HSE06 run on disilicon carbide (P2/m, monoclinic) finished: theoretical band gap Eg = 0.0 eV
HSE06 run on CaNi4Sn6 (I-42m, tetragonal), (001)-oriented surface, d_slab = 9.4 Å finished: theoretical band gap Eg = 0.0 eV
PBEsol run on K2AgAuSeS (Cm) finished: theoretical band gap Eg = 0.2 eV
HISS run on wolframite-type MgMoO4 (P2/c), (001) surface, 4.9 Å film finished: theoretical band gap Eg = 6.2 eV; vs measured: bulk MgMoO4 (C2/m): band gap 4.97 eV (single crystal, optical absorption edge)
r2SCAN run on In5Sb3S3 (Pmm2, orthorhombic) finished: theoretical band gap Eg = 0.2 eV
HSE06 run on ThRhSb (F-43m), (110) surface, 11.7 Å film finished: theoretical band gap Eg = 0.6 eV
LDA run on MnRh6Al5 (Cmmm, orthorhombic), (010)-oriented surface, d_slab = 18.9 Å finished: theoretical band gap Eg = 0.0 eV
HSE06 run on Ti6CuRhPt4 (I4/mmm, tetragonal) finished: theoretical band gap Eg = 0.0 eV